Calculated properties

Rb3Ti3O(PO4)3(P2O7) (Pca21) was studied in r2SCANh, where its cell volume per atom equals 13.8 Å³ per atom.

Within B3LYP, La4Ni3O10 (Cmce) is found to have a magnetic moment per atom of 0.24 Bohr magnetons per atom.

GaAs was studied in rVV10, where its G (polycrystalline average) equals 37.9 GPa, its Young's modulus (isotropic average) equals 93.4 GPa, its Poisson's ratio of a randomly oriented polycrystal equals 0.232, its c<sub>11</sub> equals 93.3 GPa, its c<sub>12</sub> equals 40.5 GPa and its c<sub>13</sub> equals 40.5 GPa. As measured, it has a shear modulus of 46.6 GPa, a Young's modulus of 116 GPa, a Poisson's ratio of 0.244 (isotropic average of measured elastic constants), a C11 of 118.8 GPa (single crystal, 298 K, adiabatic) and a C12 of 56.6 GPa (zincblende).

Ca4GdO(BO3)3 (Cm) was studied in rVV10, where its ΔE<sub>f</sub> equals -3.18 eV atom⁻¹.